Simulation summary

According to r²SCAN, monoclinic AlGaIn2P4 in Cm, no. 8 ((001)-plane biaxial strain: -1%) has a cell volume per atom of 23 Å³/atom.
According to GGA-PBEsol, tetragonal CoO4Y2 in I4/mmm, no. 139 (pressure: 4 GPa) has a cell volume per atom of 12 Å³/atom.
At the DFT-LDA level, Ge2SbGaTe5 in P3m1 shows a cell volume per atom of 27 Å³/atom.
At the GGA-PBEsol level, cubic GeTe in Fm-3m shows a cell volume per atom of 26 Å³/atom. In the lab, GeTe (Fm-3m) shows a volume of 27.16 Å³/atom (diffraction).
According to CHGNet 0.3.0 (machine-learned potential), hexagonal Al5Nb in P6322, no. 182 has a cell volume per atom of 16 Å³/atom.
At the MACE-MPA-0 (machine-learned potential) level, hexagonal BCGa in P-6m2, no. 187 (remark: doubtful: it relaxed to a cell whose proportions differ from the given one's by over 8%) shows a cell volume per atom of 12 Å³/atom.
At the r²SCAN level, cubic CdLiPtSn in F-43m, no. 216 shows a cell volume per atom of 18 Å³/atom.
At the GGA-PBEsol level, Co3Cu4Al5 in Cmm2 shows a cell volume per atom of 13 Å³/atom.